Simulation summary

rSCAN predicts that trigonal C<sub>2</sub>SiZr (P3m1) (P3m1 ordering, 38% unlike pairs) has a computed band gap of 0.42 eV.
DFT-LDA predicts that trigonal As<sub>2</sub>MnNb (P-3m1) (-1% biaxial strain parallel to (0001)) has a near-Fermi-level density of states (DOS, window half-width ≈ 0.2 eV) of 0.592 states/eV per atom, an avg. Fermi velocity v<sub>F</sub> of 2.927 10⁵ m/s, a DOS spin polarization near E<sub>F</sub> of -14.39 % and a max. atomic spin moment m<sub>s</sub> of 2.008 Bohr magnetons.
DFT (PBEsol) predicts that cubic F<sub>6</sub>GeKNa (F-43m) (-1.5% biaxial strain parallel to (001)) has a lowest q = 0 optical phonon frequency ν<sub>opt</sub> (minus sign if imaginary) of -36.77 cm^-1.
DFT (PBEsol) predicts that monoclinic C<sub>2</sub>N<sub>2</sub>Se<sub>2</sub>Sr (C2/c) (remark: doubtful) has an orientationally averaged effective hole mass (harmonic average) of 1.701 m_0.
vdW-DF-C09 gives orthorhombic HfO<sub>8</sub>Zr<sub>3</sub> (Pmmm) (remark: doubtful: it includes the strain energy of another functional's geometry) a ΔH<sub>f</sub> of -3.70 eV/atom.
DFT (PBEsol) predicts that rocksalt AgCl (Fm-3m) (+0.75% [110] uniaxial strain) has a crystallographic density D<sub>x</sub> of 5.894 g/cc, a ⟨d<sub>NN</sub>⟩ of 2.719 angstrom, a shortest Cl nearest-neighbour distance of 2.719 angstrom, a d<sub>max</sub> from Cl to its first coordination shell of 2.725 angstrom and a mean transverse strain ε<sub>trans</sub> of -0.344 %. As measured, unstrained AgCl (Fm-3m) has a density of 5.56 g/cm³ (single crystal, 293 K).
DFT (PBEsol) gives monoclinic Al<sub>4</sub>AsSb<sub>3</sub> (Cm) (ε<sub>biax</sub> = +1.5% in the (010) plane, all other strains zero) an effective mass of electrons of 0.09 m_0.
SevenNet-0 (machine-learned potential) gives CoCu (Cmmm) (remark: without LO-TO splitting) an ω<sub>max</sub>(Γ) of 235 cm^-1.
DFT (PBEsol) gives cinnabar-type HgTe (-2.25% strain along [1-100], no Poisson relaxation) an E<sub>strain</sub> of 2.525 meV/atom and a uniaxial stress (tension positive) of -1.177 GPa.
GW (G₀W₀@LDA) gives orthorhombic O<sub>4</sub>SnZr (Cmmm) a computed band gap of 3.92 eV.
PET-OMat-S (machine-learned potential) predicts that rock-salt CaS (Fm-3m) (remark: without LO-TO splitting) has an ω<sub>max</sub>(Γ) of 217 cm^-1. Measurements on it find a highest zone-centre phonon of 232 cm⁻¹ (infrared spectroscopy).
DFT-LDA predicts that trigonal MoP<sub>2</sub>Re (P-3m1) has a mean atomic volume of 13.8 A^3/atom.